crystal  symmetry  system  functional  remark  result  expt.
monoclinic ScIrGa$_{2}$  P2$_{1}$/m  (001) facet, slab thickness = 4.8 Å  BEEF-vdW  -  vacuum work function 4.18 eV  -
MgAg2TiS4  I-4  -  mBJ  -  hole effective mass (harmonic mean over directions) 1.368 m0  -
trigonal NaSrRhF6  P312, no. 149  -  DFT-PBEsol  -  calculated widest gap in the density of states around E$_{F}$ 2.084 eV; calculated highest occupied to lowest unoccupied eigenvalue gap 2.084 eV  -
triclinic In$_{2}$Al$_{2}$AsSb$_{3}$  P1  (010) facet, slab thickness = 6.6 Å  r2SCAN+SOC  doubtful: it includes the strain energy of another functional's geometry  surface energy γ 0.57 J m-2  -
Ir5Pt  P4/mmm  -  MS-PBEl  -  mean density of states in a window of roughly ±0.2 eV centred on E$_{F}$ 0.991 states/eV per atom  -
tetragonal TiSiC$_{2}$  P$\bar{4}$m2  (100) facet, slab thickness = 4.8 Å  DFT-HSE06  -  calculated E$_{gap}$ 0.00 eV  -
tetragonal Sc$_{2}$Cu$_{4}$Ga$_{3}$Al  P$\bar{4}$m2  Ge incorporated on the Al sublattice, site fraction 1/4  DFT-r2SCAN  -  lattice parameter a 3.909 angstrom; unit-cell parameter c 10.26 angstrom; average nearest-neighbor distance at the 8-coordinate dopant site 2.608 angstrom; change in average atomic volume 0.005 %  -
cubic Sc$_{3}$AlO  Pm$\bar{3}$m  neutral interstitial B atom, 40-atom supercell, referenced to the pure elements  DFT-r2SCAN  -  formation energy 0.32 eV  -
SrRuPb2O6  P21/c  (001) surface, 16.6 Å film  DFT-HSE06  doubtful: it includes the strain energy of another functional's geometry  surface energy γ 0.51 J m-2  -
monoclinic La$_{3}$SbO$_{3}$  C2/m  -  r2SCAN+D3(BJ)-ATM  -  calculated widest gap in the density of states around E$_{F}$ 1.002 eV; calculated highest occupied to lowest unoccupied eigenvalue gap 1.002 eV  -
BaSe3  Pc  Sb substituting for Se (site 3 of 3), 1 in 24  PET-OMat-S (machine-learned potential)  -  substitution energy 0.86 eV  -
cubic ZnCu  Fd$\bar{3}$m  -  DFT-HSE06  -  mean atomic volume 13.1 Å^3/atom  ZnCu (Pm-3m): volume 12.77 Å³/atom (diffraction)
triclinic Zn$_{2}$Cd$_{4}$S$_{5}$Se  P1  -  optB88-vdW  doubtful: it includes the strain energy of another functional's geometry  E$_{form}$ -0.77 eV/atom  -
monoclinic SrTeF$_{6}$  C2/m  (100) facet, slab thickness = 13.4 Å  DFT-HSE06  -  calculated E$_{gap}$ 5.73 eV  -
hexagonal Y$_{10}$Ga$_{3}$Sb$_{3}$  P$\bar{6}$2m  neutral interstitial H atom, 32-atom supercell, referenced to the pure elements  DFT-PBEsol  -  formation energy -0.97 eV  -
monoclinic NaScGe2O6  C2/c, no. 15  -  DFT-HSE06  -  shortest nearest-neighbor distance 1.717 angstrom  -
tetragonal InGa$_{4}$P$_{2}$As$_{3}$  I$\bar{4}$m2  (100) facet, slab thickness = 8.0 Å  HISS  -  ionization potential (IP) 5.73 eV  -
monoclinic Pb$_{3}$Zn$_{2}$S$_{5}$  C2/m  (010) facet, slab thickness = 4.1 Å  vdW-DF2  -  ionization potential (IP) 5.73 eV  -
orthorhombic V$_{11}$Ru  Immm  (001) facet, slab thickness = 12.5 Å  DFT-r2SCAN  -  surface energy γ 2.87 J m-2  -
TiRu$_{3}$Al$_{2}$  -  (010)-oriented film, slab thickness ca. 13 Å, Miller indices {110} in the underlying cubic lattice, Ga substitution at the outermost Al positions  HSE03  -  vacuum work function 4.68 eV  -
orthorhombic Sc$_{2}$TiO$_{5}$  Cmcm  -  DFT-r2SCAN  -  E$_{form}$ -3.67 eV/atom  -
rhombohedral Ca$_{3}$GeN$_{3}$  R$\bar{3}$  -  DFT-PBEsol  -  hole effective mass (harmonic mean over directions) 1.374 m0; arithmetic mean of the Voigt and Reuss shear moduli 54.28 GPa; modulus of elasticity (Hill average) 133.0 GPa; second-order elastic constant C$_{11}$ 160.5 GPa; second-order elastic constant C$_{12}$ 42.55 GPa; second-order elastic constant C$_{13}$ 47.14 GPa  -
TiTaMn  -  (110) film, about 11 Å thick  DFT (LDA)  -  vacuum work function 4.67 eV  -
Hg3ZnTe4  I-42m  (100) surface, 9.6 Å film  DFT-r2SCAN  -  conduction band minimum below the vacuum level 4.08 eV  -
rhombohedral Sc$_{4}$Pt$_{2}$AuAg  R$\bar{3}$m  (11$\bar{2}$0) facet, slab thickness = 11.7 Å  DFT-PBEsol  -  mean density of states in a window of roughly ±0.2 eV centred on E$_{F}$ 0.755 states/eV per atom  -
SnTeS$_{4}$  -  Bi incorporated on the Sn sublattice in a sheet, site fraction 1/12  rMS-RPBEl  -  vacuum work function 5.97 eV  -
rhombohedral Au$_{2}$GeSb  R$\bar{3}$m  (11$\bar{2}$0) facet, slab thickness = 4.0 Å  r2SCAN+SOC  doubtful: it includes the strain energy of another functional's geometry  surface energy γ 0.64 J m-2  -
hexagonal CaPdO$_{3}$  P6$_{3}$22  neutral O vacancy, 30-atom supercell  DFT-r2SCAN  -  maximum host-atom displacement 0.154 angstrom  -
rhombohedral PtPd$_{3}$Bi$_{8}$  R$\bar{3}$  neutral Bi antisite on the Pd site, 24-atom supercell, referenced to the pure elements  r2SCAN+SOC  doubtful: it includes the strain energy of another functional's geometry  formation energy 1.64 eV  -
tetragonal ZrCuGeAs  P4/nmm  (100) facet, slab thickness = 5.5 Å  DFT-r2SCAN  -  vacuum work function 4.62 eV  -
tetragonal FePdP  P4/nmm  S incorporated on the P sublattice, site fraction 1/8  DFT-PBEsol  -  mean density of states in a window of roughly ±0.4 eV centred on E$_{F}$ 0.945 states/eV per atom  -
orthorhombic CdSe  Pmmn  P incorporated on the Se sublattice (site 1 of 2), site fraction 1/12  DFT-HSE06  doubtful  net spin magnetisation per cell 0.000 μ_B; maximum site-projected spin moment 0.000 μ_B  -